{"compound": "tetragonal TiFeRu4Sn2", "space_group": "I41/amd", "method": "r²SCAN+rVV10", "volume [Å³/atom]": 14.9}
{"compound": "trigonal Li2PdC2", "space_group": "P-3m1", "method": "DFT-r2SCAN", "volume [Å³/atom]": 13.1}
{"compound": "tetragonal CaLa2Sb2", "space_group": "P4/mbm", "method": "DFT-r2SCAN", "volume [Å³/atom]": 32.6}
{"compound": "triclinic C2S4F2", "space_group": "P-1", "method": "r²SCAN+D4", "volume [Å³/atom]": 19.2}
{"compound": "hexagonal MoB3P5", "space_group": "P63mc", "system": "NSP calculation", "method": "DFT-r2SCAN", "volume [Å³/atom]": 13.2}
{"compound": "orthorhombic AlVO4 (aluminum vanadate)", "space_group": "C2221", "method": "r²SCAN+U", "volume [Å³/atom]": 19.9}
{"compound": "tetragonal HfSiO4 (hafnium silicate)", "space_group": "I41/amd", "method": "PBE0", "volume [Å³/atom]": 10.8, "experiment": "volume 10.73 Å³/atom (diffraction)"}
{"compound": "tetragonal Ti6Fe2Zn", "space_group": "I4/mmm", "method": "r²SCAN+rVV10", "volume [Å³/atom]": 14.6}
{"compound": "monoclinic AuIrF7", "space_group": "C2/c", "method": "DFT-PBE", "volume [Å³/atom]": 22.4}
{"compound": "cubic Ba2GaNbO6", "space_group": "Fm-3m", "method": "r²SCANh", "volume [Å³/atom]": 13.0}
{"compound": "orthorhombic Rb2PtSe2", "space_group": "Immm", "method": "vdW-DF-cx", "volume [Å³/atom]": 28.6}
{"compound": "triclinic AuTeS", "space_group": "P-1", "method": "r²SCAN+D4", "volume [Å³/atom]": 24.9}
{"compound": "KNaSb2O6", "space_group": "I-42m", "method": "r²SCAN+rVV10", "volume [Å³/atom]": 11.9}
{"compound": "fcc rhodium", "method": "DFT-r2SCAN", "volume [Å³/atom]": 13.7, "experiment": "volume 13.75 Å³/atom (diffraction)"}
{"compound": "monoclinic Y2CoMnO6", "space_group": "P21/c", "method": "r²SCAN+U+rVV10", "volume [Å³/atom]": 10.9}
{"compound": "hexagonal cesium magnesium chloride", "method": "r²SCAN0", "volume [Å³/atom]": 28.4}
{"compound": "trigonal Ti2Co3Sn", "space_group": "P-3m1", "method": "DFT-r2SCAN", "volume [Å³/atom]": 13.7}
{"compound": "tetragonal HfCuGe2", "space_group": "P4/nmm", "method": "DFT-r2SCAN", "volume [Å³/atom]": 16.1}
{"compound": "hexagonal Ba3Zr3O6(BO3)2", "space_group": "P-62m", "method": "DFT-r2SCAN", "volume [Å³/atom]": 14.5}
{"compound": "rhombohedral Cs4BaCl6", "space_group": "R-3c", "method": "r²SCAN+rVV10", "volume [Å³/atom]": 38.5}
{"compound": "MgVCl4", "space_group": "P2/m", "method": "r²SCAN+U", "volume [Å³/atom]": 23.8}
{"compound": "V5CP3", "space_group": "P63/mcm", "method": "DFT-PBE", "volume [Å³/atom]": 11.6}
{"compound": "TiRhSi", "space_group": "P-62m", "method": "DFT-r2SCAN", "volume [Å³/atom]": 14.3}
{"compound": "demicheleite-(I) (bismuth sulfoiodide)", "space_group": "Pnma", "method": "r²SCAN+D4", "volume [Å³/atom]": 31.4, "experiment": "volume 29.62 Å³/atom (diffraction)"}
{"compound": "rhombohedral SrSnN2", "space_group": "R-3m", "method": "r²SCAN+rVV10", "volume [Å³/atom]": 14.3}
{"compound": "Na3Ni2AlO6", "space_group": "C2/m", "method": "r²SCAN+U", "volume [Å³/atom]": 9.7}
{"compound": "tetragonal ordered Hg0.5Cd0.5S", "space_group": "P-4m2", "method": "DFT-r2SCAN", "volume [Å³/atom]": 25.7}
{"compound": "cubic Rb2Sr2Te3", "space_group": "I213", "method": "r²SCAN+rVV10", "volume [Å³/atom]": 37.8}
{"compound": "hexagonal CaHfS2", "space_group": "P63/mmc", "method": "DFT-r2SCAN", "volume [Å³/atom]": 19.5}
{"compound": "rhombohedral Ca2Cu7S8", "space_group": "R-3m", "system": "NSP calculation", "method": "DFT-r2SCAN", "volume [Å³/atom]": 16.9}
{"compound": "FeB-type YPt", "method": "DFT-r2SCAN", "volume [Å³/atom]": 22.1}
{"compound": "cubic RbNiCl3 (rubidium nickel chloride)", "space_group": "Pm-3m", "method": "r²SCAN+U+rVV10", "volume [Å³/atom]": 22.6, "experiment": "RbNiCl3 (P63/mmc): volume 24.74 Å³/atom (diffraction)"}